HSE06+D3 predicts that CuSnO2 (space group Imma) (remark: not the ground state) has a computed electronic band gap of 1.5 eV.
HSE06 gives Ge2Bi2S5 (space group P-3m1) (+2.4% biaxial strain in the (0001) plane, other dimensions held) a computed electronic band gap of 0.9 eV.
LDA gives BClBrI (space group P2_1/m) a computed electronic band gap of 3.2 eV.
HSE06+D3 gives dry ice (CO2) (-1.5% uniaxial strain along [110]) a computed electronic band gap of 8.6 eV.
HISS gives C5FeO5 (space group C2/c) (-1% biaxial strain in the (001) plane) a computed electronic band gap of 5.4 eV.
HISS gives Sr2AlNbO6 (space group Fm-3m) (+2.25% biaxial strain in the (111) plane) a computed electronic band gap of 5.2 eV.
WC+SOC predicts that L12 TiPd3 (-1.2% uniaxial strain along [111]) has a computed electronic band gap of 0.0 eV.
HSE06+D3(BJ) gives HfZr2S6 (space group P-31m) (on the lattice of HfTi2S6) a computed electronic band gap of 1.1 eV.
HSE06 gives PbFe4As10O22 (space group P-1) (+1% biaxial strain in the (001) plane) (remark: not the ground state) a computed electronic band gap of 2.4 eV.
AM05 gives In7NAs3Bi3 (space group R3m) a computed electronic band gap of 0.0 eV.
Measurements on Cs2TeBr6 (Fm-3m) find an optical gap of 1.9 eV (powder, absorption edge). HSE06 gives vacancy-ordered double perovskite Cs2TeBr6 (space group Fm-3m) a computed electronic band gap of 2.8 eV.
HSE06 gives Al2PAs (space group R3m) a computed electronic band gap of 2.1 eV.